Calculated properties

Calculations on AuIn4 in C2/m (+0.8% uniaxial strain along [010]) with r²SCAN+rVV10 yield an electronic density of states near the Fermi level (within about 0.2 eV) of 0.381 states/eV per atom.
With LDA, we obtain for GaTi6Sb in P-6m2, no. 187 (under an applied pressure of 2.5 GPa) an electronic density of states near the Fermi level (within about 0.2 eV) of 1.006 states/eV per atom.
Calculations on Ni2CoRu in F-43m, no. 216 (in the unit cell of MnCoNi2) with r²SCAN yield an electronic density of states near the Fermi level (within about 0.2 eV) of 0.863 states/eV per atom, a Fermi-surface average of v_F of 2.349 10⁵ m/s, a spin polarisation in the vicinity of the Fermi level of -55.29 % and a highest spin moment of any atom of 2.063 μ_B.
Calculations on Sn2NaAs2 in R-3m, no. 166 (+1.5% (0001) biaxial strain, out-of-plane dimension fixed) with GGA-PBEsol yield an electronic density of states near the Fermi level (within about 0.2 eV) of 0.345 states/eV per atom, an E_strained − E_unstrained of 4.020 meV/atom and an avg. in-plane stress (+ = tension) of 1.636 GPa.
Calculations on monoclinic cobalt monogermanide in C2/m, no. 12 with GGA-PBE yield an electronic density of states near the Fermi level (within about 0.2 eV) of 0.523 states/eV per atom.
With GGA-PBEsol, we obtain for MAX-phase GaTi2C (shear strain of +5.4% between the [0001] and [11-20] directions) an electronic density of states near the Fermi level (within about 0.2 eV) of 0.335 states/eV per atom, an E_strained − E_unstrained of 13.68 meV/atom and a shear stress component of 5.923 GPa.
Calculations on wüstite (iron(II) oxide) (ε_biax = +1% in the (001) plane) with GGA-PBE yield an electronic density of states near the Fermi level (within about 0.2 eV) of 0.644 states/eV per atom, a Fermi-surface average of v_F of 3.145 10⁵ m/s, a spin polarisation in the vicinity of the Fermi level of -96.18 % and a highest spin moment of any atom of 3.578 μ_B. Experimentally, FeO (Fm-3m) has an ordered moment of 4.03 μB (for Fe, for the composition Fe₀.₉₉O, at 8 K, by neutron diffraction, on a powder).
Calculations on Sn2Cu3Ag3 in Pmm2, no. 25 (ε_biax = +0.75% in the (100) plane) with LDA yield an electronic density of states near the Fermi level (within about 0.2 eV) of 0.267 states/eV per atom and an avg. in-plane stress (+ = tension) of 0.798 GPa.
With GGA-PBEsol, we obtain for Pd6GeSi2 in P-62m (+3% biaxial strain in the (0001) plane) an electronic density of states near the Fermi level (within about 0.2 eV) of 0.209 states/eV per atom and an avg. in-plane stress (+ = tension) of 2.642 GPa.
Calculations on NbTaCN in P3m1, no. 156 (under an applied pressure of 7.5 GPa) with SCAN yield an electronic density of states near the Fermi level (within about 0.2 eV) of 0.372 states/eV per atom and a Fermi-surface average of v_F of 4.745 10⁵ m/s.
Calculations on CoPdOS in R3m, no. 160 (ε_biax = -1% in the (11-20) plane) with GGA-PBEsol (remark: doubtful) yield an electronic density of states near the Fermi level (within about 0.2 eV) of 0.372 states/eV per atom.
With MS2, we obtain for cadmium titanate (CdTiO3) in Pm-3m, no. 221 (in the unit cell of CdZrO3) an electronic density of states near the Fermi level (within about 0.2 eV) of 0.039 states/eV per atom.
Calculations on NbSi2CGe2 in P3m1, no. 156 with r²SCAN yield an electronic density of states near the Fermi level (within about 0.2 eV) of 0.351 states/eV per atom.
Calculations on D019 InTi3 in P63/mmc, no. 194 with GGA-PBEsol (remark: doubtful) yield an electronic density of states near the Fermi level (within about 0.2 eV) of 0.866 states/eV per atom.
With LDA, we obtain for WNbS4 in Cm, no. 8 an electronic density of states near the Fermi level (within about 0.2 eV) of 0.457 states/eV per atom.
Calculations on Sn3TeSe5 in P3m1 with LDA (VWN) yield an electronic density of states near the Fermi level (within about 0.2 eV) of 0.208 states/eV per atom.